LiSbO2 (P4/nmm) / MACE-MPA-0+D3(BJ) (machine-learned potential) / enthalpy of formation -1.70 eV/atom
Hg4SSe2Te (C2) / PBEsol / relative energy vs. P-4m2 ordering -0.995 meV per atom
Sr4GeSeCl2 (P2/m) / r2SCAN / average of the 6 shortest interatomic distances from the Cl site 3.263 Å
CN6O (Pnma) / rev-vdW-DF2 (remark: doubtful: the pseudopotential, basis or grid may have caused an error) / volume per atom 13.2 Å³ per atom [expt.: volume 13.58 Å³/atom (150 K, diffraction)]
Sn4HfS4Se6 (P3m1), lattice fixed to that of Sn4GeS4Se6 / LDA / me* 0.40 m_e
AgCu5 (R32) / r2SCAN / D_calc 9.435 g/cm³ / average nearest-neighbor distance ⟨dNN⟩ 2.566 Å / unit cell dimension a 4.505 Å / unit-cell parameter c 12.78 Å / average of the 12 shortest interatomic distances from the Ag site 2.610 Å
Pt5PbP (P4/mmm) / HISS / density of states within about 0.2 eV of the Fermi energy 0.243 states/eV per atom
Na2ScCoO4 (P2/m) / r2SCAN / hole eff. mass (directional harmonic avg.) 2.977 m_e
Pt5Zn (P4/mmm) / HSEsol / computed band gap Eg 0.00 eV
LiNbIrGa (F-43m) / vdW-DF-C09 / elastic stiffness constant C44 134.6 GPa / Poisson's ratio from the Hill-averaged bulk and shear moduli 0.293 / vL (polycrystal) 5.402 km s⁻¹ / isotropic aggregate VS 2.923 km s⁻¹ / Debye temperature from elastic constants 399.9 K
Ca5Pb4Al (P4/mmm), at a pressure of 2 GPa / PBEsol / density of states within about 0.2 eV of the Fermi energy 0.376 states/eV per atom
Zr3Co2Ga3 (P-62m), sheared by +2.25% between the [1-100] and [0001] axes / r2SCAN / density of states within about 0.2 eV of the Fermi energy 0.522 states/eV per atom / strain energy 2.419 meV per atom / τ_shear 2.059 GPa